Calculated properties

SbN9 [R-3] by DSH => theoretical band gap 5.0 eV
monoclinic MoTe2, +1.12% [001]/[010] shear strain by r2SCAN+D3(BJ) => mean distance to the nearest neighbour 2.732 Å, shortest distance from Te to its first shell of neighbours 2.694 Å, longest distance from Te to its first shell of neighbours 2.822 Å
Fe1 Ni4 Zn3 [P4/mmm] by PBEsol+SOC => magnetic moment 0.4 μB per atom
MoMn2Al5 [I4/mmm], -1.5% uniaxial strain along [100] by DFT-PBEsol => magnetic moment 0.5 μB per atom
Ba1 K1 P1 [F-43m] by PET-MAD-S 1.6 (machine-learned potential) => longitudinal speed of sound in a polycrystal 3.694 km/s, transverse speed of sound in a polycrystal 1.984 km/s, elastic Debye temperature 198.3 K
Cu3 O5 Sr2 [Immm], -1.5% biaxial strain parallel to (001) by DFT (r2SCAN) (remark: doubtful) => energy relative to the unstrained cell 4.319 meV/atom
Se4 Te2 V3 [Cm], uniaxial [010] strain of +2% by r2SCAN+D3(BJ) => density of states within about 0.2 eV of the Fermi level 0.471 states/eV per atom, energy relative to the unstrained cell 2.395 meV/atom, uniaxial stress, positive in tension 2.081 GPa
C9 Si2 Sn1 [P-4m2], uniaxial [110] strain of +1.2% by DFT (r2SCAN) => lattice constant a 2.864 Å, lattice constant c 12.76 Å, density 4.489 g/cm³, mean distance to the nearest neighbour 1.736 Å, shortest distance from C to its first shell of neighbours 1.643 Å, longest distance from C to its first shell of neighbours 1.839 Å
PtZr2S3Se3 [R3] by HSE06+D3(BJ) => theoretical band gap 1.5 eV
C28H18N2O2 [P21/c], at 1.5 GPa by HSE06+D3(BJ) => theoretical smallest direct gap 0.925 eV; vs expt.: C28H18N2O2 (P21/c): optical gap = 1.7 eV (film, UV-vis absorption edge)
Pb1 S3 V1 [Cmc21], fixed BaVS3 cell by WC => theoretical band gap 0.0 eV
Mg2ZnSb2 [Ibam] by DFT (r2SCAN) => formation energy -0.3 eV per atom